Calculated properties

Calculations on an atomically thin sheet of vanadium(IV) telluride with PBEsol yield a net magnetic moment of 0.23 μB per atom.

Calculations on FeCoNi [P3m1] (+3.6% shear strain between [0001] and [1-100]) with PBEsol yield a net magnetic moment of 1.61 μB per atom. As measured, unstrained Fe0.333Co0.333Ni0.333 (alloy, Fm-3m) has a saturation moment per atom of 1.702 μB (5 K, SQUID magnetometry).

With HSEsol, we obtain for monoclinic Hf3Nb2Cr3N8 [Pm, no. 6] (+3% biaxial strain in the (100) plane) a net magnetic moment of 0.44 μB per atom.

Calculations on cubic MoAg6 [Fm-3m, no. 225] (-1.5% uniaxial strain along [111]) with PBE yield a net magnetic moment of 0.58 μB per atom.

With PBE, we obtain for Mn2NiZn [P4/mmm] (+2% uniaxial strain along [100]) a net magnetic moment of 1.90 μB per atom.

Calculations on hexagonal TiNbCo6 [P-6m2, no. 187] with revTPSS yield a net magnetic moment of 0.00 μB per atom.

With LDA, we obtain for orthorhombic Fe2Co [Fmmm, no. 69] (-1.5% biaxial strain in the (010) plane) a net magnetic moment of 2.27 μB per atom.

Calculations on V2Pt2SSe7 [P3m1] with r²SCAN+rVV10 yield a net magnetic moment of 0.22 μB per atom.

With rev-vdW-DF2, we obtain for trigonal SnReS2Se2 [P3m1, no. 156] a net magnetic moment of 0.14 μB per atom.

Calculations on monoclinic Co2Ni [Cm, no. 8] (+1% uniaxial strain along [001]) with PBEsol yield a net magnetic moment of 1.29 μB per atom.

Calculations on hexagonal chromium monoantimonide [P63/mmc, no. 194] (on the lattice of CrAs) with PBEsol (remark: doubtful) yield a net magnetic moment of 0.94 μB per atom.

Calculations on Li2CuO2 [Imm2] with PBE+D3(BJ) yield a net magnetic moment of 0.20 μB per atom. As measured, Li2CuO2 (Immm) has a saturation moment per atom of 0.198 μB (single crystal, in a saturating field, 1.45 K, pulsed-field magnetization to 60 T).